Calculated properties

Within LAK, AlTaO$_4$ [#12] (remark: doubtful: it includes the strain energy of another functional's geometry) is found to have a relative energy vs. the Pbcn polymorph of 4.66 meV per atom.

Within GGA-PBE, Ni$_3$CuAl [#198] is found to have an average volume per atom of 11.6 Å³/atom.

hexagonal-diamond Ge [P63/mmc] was studied in PET-OMAD-S (machine-learned potential), where its average volume per atom equals 22.8 Å³/atom. Experimentally, Ge (Fd-3m) has a volume of 22.63 Å³/atom (298 K, diffraction).

Pb$_3$S$_2$Se [#164] ((0001) biaxial strain, ε = -3%) was studied in WC, where its elastic strain energy equals 12.51 meV per atom and its mean in-plane normal stress in the tension-positive convention equals -2.517 GPa.

Within r²SCAN, Au$_2$Pb [#227] ((110) biaxial strain, ε = +3.6%) is found to have a lowest optical phonon frequency at Γ (imaginary shown as negative) of -26.60 1/cm.

Within GGA-PBE, ZrTi$_2$NiSi$_4$ [#6] ([100]–[010] shear strain: +3%) is found to have a mean NN distance of 2.456 Å, a shortest Si–X distance (X in the first shell) of 2.333 Å and a longest center-to-vertex distance in the Si coordination polyhedron of 2.920 Å.

Within PET-MAD-S 1.6 (machine-learned potential), La$_3$Ge$_7$ [#65] (remark: without LO-TO splitting) is found to have a highest phonon wavenumber at q = 0 (without LO–TO splitting) of 189 1/cm.

RuRhGa$_2$ [#123] was studied in PET-OMat-S (machine-learned potential) (remark: without LO-TO splitting), where its highest phonon wavenumber at q = 0 (without LO–TO splitting) equals 244 1/cm.

Within r²SCAN, 8H-ZnS (-1% strain applied along the [0001] axis) is found to have an average volume per atom of 19.4 Å³/atom. In the lab, unstrained ZnS (8-layer polytype, P63mc) shows a volume of 19.71 Å³/atom (diffraction).

B2 PtZr was studied in revPBE, where its mean density of states in a window of roughly ±0.2 eV centred on E$_F$ equals 1.058 states/eV per atom and its average Fermi velocity equals 5.332 10⁵ m/s.

Cu$_2$PbP$_2$Cl$_2$ [#42] was studied in GGA-PBE, where its average volume per atom equals 23.5 Å³/atom.

Within HSE, NaLiS2 [P63/mmc] (+0.75% biaxial strain in the (0001) plane) (remark: doubtful: it includes the strain energy of another functional's geometry) is found to have an elastic strain energy of 0.929 meV per atom.